DFT results

## MgLu₂C₂ [P3̄m1]
revPBE results
formation energy: -0.04 eV per atom

## HgAlO2 [R-3m], at 4 GPa
PBEsol results
change in volume: -2.780 %

## BaPd₂P₂ [P4/mmm], fixed BaPd₂As₂ cell
WC results
remark: doubtful
density of states within about 0.2 eV of the Fermi level: 0.273 states/eV per atom

## FePtNi₆ [P4/mmm]
EAM (force field) results
shear modulus (Hill average): 70.99 GPa
Young's modulus (Hill average): 188.9 GPa
elastic constant C11: 241.6 GPa
elastic constant C12: 158.4 GPa
elastic constant C13: 163.7 GPa
elastic constant C33: 218.5 GPa

## In₄GaAl₂P₇ [R3m]
PBE results
volume: 24.0 Å³ per atom

## SnSi₅Ge₆ [C2]
GFN1-xTB (tight binding) results
lowest optical phonon at the zone centre (negative if imaginary): 56.35 cm⁻¹

## cubic trihafnium tetranitride, -2% equibiaxial strain in (111)
PBE results
volume: 10.5 Å³ per atom
measured: unstrained Hf3N4 (I-43d): volume = 10.75 Å³/atom (diffraction)

## ReSSe [P6₃mc]
optB88-vdW results
lowest optical phonon at the zone centre (negative if imaginary): 23.42 cm⁻¹

## Cu₂InGaS₄ [I4̄], fixed Cu₂InGaSe₄ cell
mBJ results
computed band gap: 0.47 eV

## GaBN₂ [R3m], P = 5 GPa
PET-OMat-S (machine-learned potential) results
remark: without LO-TO splitting
highest zone-center phonon: 1070 cm⁻¹

## GaSe, sheet, on the lattice of GaTe
LDA results
electron affinity: 4.56 eV

## PtIrNi₂Si₄ [Pm]
PBEsol results
mean distance from the Ir site to its 10 nearest neighbours: 2.590 Å

## HfPtS₄, nanosheet, both in-plane lattice constants changed by +1%
HSE03 results
electron affinity: 4.97 eV

## thallium monochloride [Fm3̄m], [110]–[001] shear strain: +0.75%
PBE results
mean electronic relative permittivity: 4.081
lowest optical phonon at the zone centre (negative if imaginary): 62.93 cm⁻¹
measured: unstrained TlCl (Pm-3m): electronic permittivity = 5.1 (table mostly at 300 K)

## yttrium orthoniobate [Cmmm]
r2SCAN results
volume: 13.3 Å³ per atom
measured: YNbO4 (C2/c): volume = 12.36 Å³/atom (diffraction)

## pyrite-type magnesium difluoride, P = 5 GPa
PBEsol results
electron effective mass: 0.50 electron masses